Simulation summary

[r²SCAN] Ba2Ag3P4 in Ibam, no. 72: V/N = 23.0 Å3/atom
[r²SCAN] Fe6Ga2B in P-62m, no. 189: V/N = 11.6 Å3/atom
[r2SCAN+rVV10] C16H15NOS in Cc: V/N = 9.2 Å3/atom
[r²SCAN] Sc5Sn2Si2 in Cmce, no. 64: V/N = 21.4 Å3/atom
[r²SCAN] BaLaSn2 in Cmcm, no. 63: V/N = 36.2 Å3/atom
[r²SCAN] Li6OCl4 in R-3c, no. 167: V/N = 15.1 Å3/atom
[r²SCAN] Cs2LiNd(BO3)2 in Pbcm, no. 57: V/N = 15.5 Å3/atom; vs experimental value: volume 15.47 Å³/atom (296 K, diffraction)
[r²SCAN] FePt6Au in P4/mmm, no. 123: V/N = 15.2 Å3/atom
[r²SCAN] Ca2Au3GaAl4 in P-4m2, no. 115: V/N = 20.0 Å3/atom
[r²SCAN] NiIr3 in Cmmm, no. 65: V/N = 13.6 Å3/atom
[r2SCAN+rVV10] C44H32O2P2 in C2: V/N = 10.2 Å3/atom
[r²SCAN] MnFe6Ge in P-6m2, no. 187: V/N = 12.2 Å3/atom